DFT results

- Zn₅MgS₆ (space group No. 156), in the unit cell of CdZn₅S₆: PBE0@PBE theoretical band gap 4.14 eV
- MoSSe (space group P-3m1), -3% biaxial strain in the (0001) plane: GW (G0W0 from PBE) (remark: doubtful) theoretical band gap 1.15 eV [expt.: MoSSe (P3m1): band gap 1.96 eV (film, 1 layer, 13 K, scanning tunnelling spectroscopy)]
- Bi₂Si₃O₉ (space group No. 176): HSE06@PBE theoretical band gap 4.83 eV
- SbTaAs₂Cl₂ (space group No. 156): GGA-PBE theoretical band gap 0.00 eV
- ordered In₀.₅Ga₀.₅Te (space group No. 187): PBE+D3(BJ) theoretical band gap 0.20 eV
- ScFeCl6, sheet: HSE theoretical band gap 3.12 eV
- Ga₃PAsSb (space group No. 156), in the unit cell of In₃PAsSb: RPBE theoretical band gap 0.00 eV
- In₃Pd₄Au (space group No. 187): GGA-PBEsol theoretical band gap 0.00 eV